Calculated properties

[PBEsol] CuAu3 in I4/mmm, no. 139, -2.4% biaxial strain in the (100) plane: average volume per atom = 15.6 Å3/atom; vs lab value: unstrained CuAu3 (Pm-3m): volume 15.76 Å³/atom (diffraction)
[HSEsol] CdPbSe2 in P4/nmm, no. 129: average volume per atom = 25.5 Å3/atom
[TM] Rh6Li3SiGe2 in Immm, no. 71 (remark: doubtful: the cell isn't fully relaxed): average volume per atom = 12.3 Å3/atom
[PET-OMat-S (machine-learned potential)] Pd2VTa in P4mm, no. 99: average volume per atom = 15.5 Å3/atom
[r2SCAN] KTiF2Br2 in P4/mmm: average volume per atom = 22.9 Å3/atom
[PBEsol] RbAsS2 in Cc, +2% biaxial strain in the (010) plane: average volume per atom = 32.3 Å3/atom
[PBEsol] Sb2O5 in Fdd2, no. 43, -1% biaxial strain in the (001) plane: average volume per atom = 14.4 Å3/atom; vs lab value: unstrained Sb2O5 (C2/c): volume 11.37 Å³/atom (diffraction)
[PET-MAD-S 1.6 (machine-learned potential)] wurtzite AlP in P63mc, no. 186, at 1.5 GPa: average volume per atom = 20.2 Å3/atom
[LDA] AlIn3P4 in Amm2, no. 38: average volume per atom = 23.5 Å3/atom
[r2SCAN] Zn4SeS3 in P-43m, no. 215: average volume per atom = 20.3 Å3/atom
[r2SCAN] Pt2CuAl in Pmmm: average volume per atom = 13.7 Å3/atom
[HSE06] SnPbSSe in R-3m, no. 166: average volume per atom = 26.9 Å3/atom
[PBEsol] SnCuZr in P63mc, no. 186, +1.5% biaxial strain in the (0001) plane: average volume per atom = 18.6 Å3/atom
[HSE06] B20 RuGe in P213, no. 198: average volume per atom = 14.1 Å3/atom
[PBEsol] Sn2GaPtSr in Fmm2, no. 42: average volume per atom = 23.7 Å3/atom
[PET-OMAD-S (machine-learned potential)] Rb4KH5 in R-3m: average volume per atom = 25.4 Å3/atom
[rigid-ion Morse (force field)] ZnMg3O4 in Pmmm, no. 47, at 4 GPa: average volume per atom = 9.2 Å3/atom
[r2SCAN+rVV10] Ni3Sn in P63/mmc, -0.8% biaxial strain in the (10-10) plane: average volume per atom = 12.3 Å3/atom; vs lab value: unstrained Ni3Sn (P63/mmc): volume 12.89 Å³/atom (diffraction)
[HSE06+D3(BJ)] SnCuO3 in Pmma, no. 51: average volume per atom = 11.3 Å3/atom
[r2SCAN] Y2RuSi2 in P4/mbm: average volume per atom = 19.1 Å3/atom
[r2SCAN+SOC] V2YLaO8 in I-4m2, no. 119, at 3 GPa: average volume per atom = 13.9 Å3/atom
[MS2] LiO4Cl in I-42m: average volume per atom = 11.8 Å3/atom; vs lab value: LiO4Cl (Pnma): volume 11.91 Å³/atom (173 K, diffraction)
[PBEsol] TiC in P6/mmm, no. 191: average volume per atom = 10.3 Å3/atom; vs lab value: TiC (Fm-3m): volume 10.13 Å³/atom (diffraction)
[rVV10] Sc2Y2CSb2 in I4/mmm, no. 139: average volume per atom = 23.0 Å3/atom
[GAM] RuBaP in P4/nmm, no. 129: average volume per atom = 26.8 Å3/atom
[r2SCAN] Sn2Hg3Se2Te3 in R3m, no. 160: average volume per atom = 27.8 Å3/atom
[r2SCAN] In3Cd2NaBa6 in Immm, no. 71, +1% biaxial strain in the (010) plane: average volume per atom = 39.8 Å3/atom
[PBEsol] NbTaAgLiO6 in R3, no. 146: average volume per atom = 11.4 Å3/atom
[r2SCAN] Hf2CN4 in P-3m1, no. 164, +1% uniaxial strain along [0001]: average volume per atom = 12.2 Å3/atom
[rVV10] PbMgSSe in P-6m2, no. 187: average volume per atom = 24.0 Å3/atom
[PBEsol] CdCu2GeSe2Te2 in Fmm2, no. 42: average volume per atom = 25.2 Å3/atom
[LDA] WV5N6 in P-62m, no. 189: average volume per atom = 8.5 Å3/atom